Within GFN1-xTB (tight binding), cubic BAs [#216] is found to have a volume of 13 Å³ per atom. When it is measured, the volume is 13.63 Å³/atom (diffraction).

Be5Hf [P6/mmm] was studied in DFT (LDA), where its density of states within about 0.2 eV of the Fermi level equals 0.226 states/eV per atom.

ordered W0.5Mo0.5N [#164] was studied in PET-OMat-S (machine-learned potential), where its formation energy equals -0.4 eV per atom.

Within PET-OMat-S (machine-learned potential), Zn2CdHgTe4 [#111] is found to have an elastic constant C44 of 24.29 GPa.